Computed values

Crystal, Symmetry, Case, experimental value, Method, Remark, Result
Au2Li, P6/mmm, -, -, DFT-r2SCAN, -, min. optical phonon freq. at Γ (imag. as negative) -32.02 cm⁻¹
GeSi2, C2/m, +3% uniaxial strain along [100], -, GFN1-xTB (tight binding), -, "elastic strain energy 6.316 meV atom⁻¹; uniaxial stress (+ tensile, − compressive) 2.938 GPa"
Ba2HfZrO6, P4/mmm, at 6 GPa, -, DFT-PBEsol, -, theoretical minimum direct energy gap 3.478 eV
AlGa2P2N, P3m1, -0.5% biaxial strain in the (11-20) plane, -, PBE+D3(BJ), -, volume per atom 17.3 A^3/atom
ZnCs4PAs, R3m, -, -, DFT-r2SCAN, -, volume per atom 44.6 A^3/atom
TiZrSnSrO6, F-43m, -, -, DFT-PBE, -, D_calc 5.503 g/cm³; average distance from each atom to its closest neighbor 2.159 Å; lattice parameter a 8.107 Å; ⟨d⟩ from the Zr site to its 6 NNs 2.086 Å
SrCdF4, R-3m, -, -, DFT-PBE, -, theoretical minimum direct energy gap 4.420 eV
Li2O, Pn-3m, -, "Li2O (antifluorite, Fm-3m): highest zone-centre phonon 520 cm⁻¹ (powder, Raman spectroscopy)", DFT (LDA), without LO-TO splitting, maximum zone-center phonon frequency (no LO-TO splitting) 782 cm⁻¹